Computed values

When BeO (wurtzite, P63mc) is measured, the band gap is 10.6 eV. When beryllium oxide (I4/m) is calculated with r²SCAN0, the calculated energy band gap is 9.4 eV.

We ran LC-ωPBE on SnZrRa$_{2}$O$_{6}$ (Fm$\bar{3}$m) (+2% biaxial strain in (001), no Poisson relaxation) and found that its calculated energy band gap is 10.7 eV.

In the lab, Ga0.25Al0.75As (alloy, F-43m) shows a band gap of 2.0 eV (300 K, indirect, Schottky barrier photoresponse). We ran DFT-HSE06 on ordered Ga$_{0.25}$Al$_{0.75}$As (P$\bar{4}$3m) and found that its calculated energy band gap is 1.9 eV.

When Ca$_{5}$SrP$_{3}$At$_{3}$ (Cm) (under 6 GPa pressure) is calculated with TASK, the calculated energy band gap is 2.4 eV.